{"compound": "orthorhombic HfZrN₂", "space_group": "Pmmn, orthorhombic", "method": "PET-MAD-S 1.6 (machine-learned potential)", "volume [Å³/atom]": 11.8}
{"compound": "trigonal Sr₂GeMnO₆", "space_group": "P3̄m1, trigonal", "system": "under an applied pressure of 3 GPa", "method": "MACE-MPA-0 (machine-learned potential)", "remark": "not the ground state", "volume [Å³/atom]": 12.6}
{"compound": "monoclinic W₇Mo", "space_group": "C2/m, monoclinic", "system": "biaxial ε∥ = -2.4%, (001) plane", "method": "DFT-r2SCAN", "volume [Å³/atom]": 15.4}
{"compound": "monoclinic AlNbAs₂Cl₂", "space_group": "P2/m, monoclinic", "method": "PBE+D3(BJ)", "volume [Å³/atom]": 20.1}
{"compound": "GeSiC2", "space_group": "P-6m2", "system": "at 2 GPa", "method": "GFN1-xTB (tight binding)", "remark": "doubtful: it relaxed to a cell whose proportions differ from the given one's by over 8%", "volume [Å³/atom]": 16.2}
{"compound": "hexagonal Ba₄OBr₆", "space_group": "P6₃mc, hexagonal", "system": "-0.75% [0001] uniaxial strain", "method": "DFT-PBE", "volume [Å³/atom]": 35.0}
{"compound": "cubic perovskite KFeF₃", "expt.": "volume 13.98 Å³/atom (diffraction)", "method": "DFT-PBEsol", "remark": "not the ground state", "volume [Å³/atom]": 13.6}
{"compound": "diamond-cubic Ge", "space_group": "Fd3̄m, cubic", "expt.": "volume 22.64 Å³/atom (298 K, diffraction)", "method": "DFT (LDA)", "volume [Å³/atom]": 21.8}
{"compound": "orthorhombic CdAs", "space_group": "Pbca, orthorhombic", "system": "biaxial ε∥ = +0.8%, (001) plane", "method": "DFT-PBEsol", "volume [Å³/atom]": 23.6}
{"compound": "orthorhombic GdScO₃", "space_group": "Pnma, orthorhombic", "system": "+1.5% [100] uniaxial strain", "expt.": "unstrained GdScO3 (Pnma): volume 12.47 Å³/atom (diffraction)", "method": "DFT-PBE", "volume [Å³/atom]": 12.9}
{"compound": "monoclinic CoAl₄", "space_group": "C2/m, monoclinic", "system": "under an applied pressure of 10 GPa", "method": "DFT (LDA)", "volume [Å³/atom]": 12.8}
{"compound": "tetragonal Y₂AgGa", "space_group": "P4/mmm, tetragonal", "system": "under an applied pressure of 6 GPa", "method": "DFT-PBE", "volume [Å³/atom]": 21.8}
{"compound": "MnCoNi6", "space_group": "P4/mmm", "method": "PET-OMat-S (machine-learned potential)", "volume [Å³/atom]": 11.1}
{"compound": "BaPbSn2O6", "space_group": "P4/mmm", "method": "DFT-PBEsol", "volume [Å³/atom]": 13.8}
{"compound": "trigonal TiMoCN", "space_group": "P3m1, trigonal", "system": "biaxial ε∥ = -2.4%, (101̄0) plane", "method": "DFT-PBEsol", "volume [Å³/atom]": 9.7}
{"compound": "SnGeSb4S8", "space_group": "Cm", "method": "SevenNet-0 (machine-learned potential)", "volume [Å³/atom]": 27.4}
{"compound": "L10 NiFe", "space_group": "P4/mmm", "system": "at 10 GPa", "expt.": "NiFe (P4/mmm) at ambient pressure: volume 11.49 Å³/atom (diffraction)", "method": "PET-OMat-S (machine-learned potential)", "volume [Å³/atom]": 10.1}
{"compound": "CrNb3N4", "space_group": "R-3m", "method": "MACE-MPA-0 (machine-learned potential)", "volume [Å³/atom]": 10.3}
{"compound": "orthorhombic ScMg₂TaO₆", "space_group": "Pmm2, orthorhombic", "method": "SevenNet-0 (machine-learned potential)", "volume [Å³/atom]": 15.2}
{"compound": "orthorhombic YAl₂GaN₄", "space_group": "Cmmm, orthorhombic", "system": "biaxial ε∥ = +3%, (010) plane", "method": "PET-OMAD-S (machine-learned potential)", "volume [Å³/atom]": 10.5}
{"compound": "MnFeAuAl", "space_group": "F-43m", "method": "MACE-MPA-0 (machine-learned potential)", "volume [Å³/atom]": 14.1}
{"compound": "Cs₂SnI₆ double perovskite", "expt.": "volume 43.67 Å³/atom (293 K, diffraction)", "method": "PET-OMat-S (machine-learned potential)", "volume [Å³/atom]": 48.8}
{"compound": "B2 CoFe", "space_group": "Pm3̄m, cubic", "expt.": "volume 11.66 Å³/atom (diffraction)", "method": "DFT-PBEsol", "volume [Å³/atom]": 11.1}
{"compound": "tetragonal ZrAg", "space_group": "P4/mmm, tetragonal", "expt.": "ZrAg (P4/nmm): volume 19.85 Å³/atom (diffraction)", "method": "PET-MAD-S 1.6 (machine-learned potential)", "volume [Å³/atom]": 19.8}